compound; symmetry; case; observed; theory; remark; result
Hg3Cd8FeTe12; P1; -; -; r2SCAN+rVV10; -; compression modulus 43 GPa
Li2ScIn2; I4/mmm; -; -; r2SCAN; the magnetic order is undecided; magnetic moment per atom 0.00 μB per atom
Y2InN; Cmcm; neutral V_In defect, In-rich conditions; -; r2SCAN; -; E_form 1.94 eV
YSc4O; Cmcm; (021) surface; -; r2SCAN; -; E_surf 1.14 J/m2
LaSnO; P4/nmm; -; -; r2SCAN+rVV10; -; "modulus of rigidity (G) 35 GPa; Young's modulus 90 GPa"
Co3Ga2Ge; Cmmm; spin-paired calculation; -; r2SCAN; -; "mass per unit volume 9.27 g/cc; cohesive energy 4.00 eV/atom; density of states at the Fermi energy 0.85 per eV per atom"
Ba3Ta6Si4O26; P-62m; -; volume = 13.98 Å³/atom (diffraction); r2SCAN; -; cell volume per atom 14.0 Å³/atom
Ti2CuSi2; C2/m; (001) surface; -; r2SCAN; -; E_surf 1.99 J/m2
Hg3ZnTe4; I-42m; (110) surface; -; r2SCAN+rVV10; -; "semilocal ionization energy 5.05 eV; semi-local DFT electron affinity (EA) 4.91 eV"
Mg2HfIn3; Cmmm; (151) surface; -; r2SCAN; -; electron work function 3.85 eV
La2NiO4; P4_2/ncm; -; ordered moment = 1.7 μB (for Ni, roughly); r2SCAN; -; "highest magnetic moment on any atom 1.52 μ_B; magnetic polarization J 0.00 T; energy change from FM to the most stable non-FM ordering -185 meV per magnetic atom"
zircon-type YVO4; -; -; volume = 13.28 Å³/atom (diffraction); r2SCAN; -; cell volume per atom 13.3 Å³/atom
GeP; P6_3/mmc; -; GeP (C2/m): formation enthalpy = -21 kJ/mol (298.15 K); r2SCAN; -; enthalpy of formation -0.02 eV/atom
Ba2NiZr3F20; P1; -; -; r2SCAN; -; enthalpy of formation -3.64 eV/atom
Mg4Rh7Ge6; Im-3m; -; -; r2SCAN; -; compression modulus 146 GPa
CoSn2; I4/mcm; (211) surface; -; r2SCAN; -; electron work function 4.38 eV
NaCuTe; P4/nmm; -; -; r2SCAN; -; magnetic moment per atom 0.00 μB per atom
B2 CsAu; -; -; optical gap = 2.6 eV (optical absorption); HSE06; -; computed Eg 1.17 eV
WRu3Si2; P2_1/m; -; -; r2SCAN; -; "modulus of rigidity (G) 104 GPa; Young's modulus 276 GPa"
TiTe3; P2_1/m; -; -; r2SCAN+D4; -; "modulus of rigidity (G) 15 GPa; Young's modulus 38 GPa"
MgInGaTe4; I-4; (100) surface; -; r2SCAN; -; E_surf 0.40 J/m2
Dy2Au3Ga5; Cmc2_1; neutral V_Ga defect, Ga-rich conditions; -; r2SCAN; -; E_form 1.09 eV
MnFe2Co3; P4/mmm; -; -; r2SCAN; -; "elongation of the equilibrium crystal habit 1; equilibrium morphology flatness 1.1; Wulff-averaged surface energy 2.71 J/m2; E_f of a 5 nm nanoparticle 0.017 eV/atom; particle sphericity from the Wulff construction 0.96"
TaPt8; I4/mmm; -; -; r2SCAN; -; enthalpy of formation -0.45 eV/atom